| Crystal | Space group | Method | V/N [Å3/atom] | lab value |
|---|---|---|---|---|
| hexagonal KNbS₂ | No. 194 | r2SCAN meta-GGA | 20.2 | volume 19.65 Å³/atom (diffraction) |
| orthorhombic ordered Ga₀.₂Al₀.₈P | No. 44 | r2SCAN meta-GGA | 20.5 | - |
| Ti5Se4 | I4/m | r2SCAN meta-GGA | 18.5 | - |
| monoclinic EuAl₂Cl₈ | No. 13 | r²SCAN+rVV10 | 26.9 | - |
| CdSnAsP | R3m | r²SCAN+rVV10 | 26.8 | - |
| orthorhombic LaTe₂ | No. 28 | r²SCAN+rVV10 | 32.0 | LaTe2 (P4/nmm): volume 31.74 Å³/atom (diffraction) |
| monoclinic BiIrO₄ | No. 15 | r2SCAN meta-GGA | 12.3 | - |
| trigonal Sc₂Pd₃Cu | No. 164 | r2SCAN meta-GGA | 16.2 | - |
| monoclinic SrMnF₅ | No. 15 | r²SCAN+U | 16.1 | - |
| hexagonal LaAg₃Al₂ | No. 191 | r2SCAN meta-GGA | 20.2 | volume 20.21 Å³/atom (diffraction) |
| orthorhombic CaAu₄Sb₂ | No. 62 | r2SCAN meta-GGA | 22.4 | - |
| monoclinic BaVO₂(PO₄) | No. 14 | r2SCAN meta-GGA | 13.8 | volume 13.70 Å³/atom (diffraction) |
| trigonal Ba₂H₃Br | No. 164 | r2SCAN meta-GGA | 21.9 | volume 21.56 Å³/atom (diffraction) |
| monoclinic Sn₃IrS₈ | No. 12 | r²SCAN+rVV10 | 21.1 | - |
| monoclinic Na₃Nd₂PaTe₆ | No. 12 | r²SCAN+rVV10 | 32.4 | - |
| rhombohedral K₃B₆O₁₀Br | No. 160 | r2SCAN meta-GGA | 13.1 | volume 13.12 Å³/atom (296 K, diffraction) |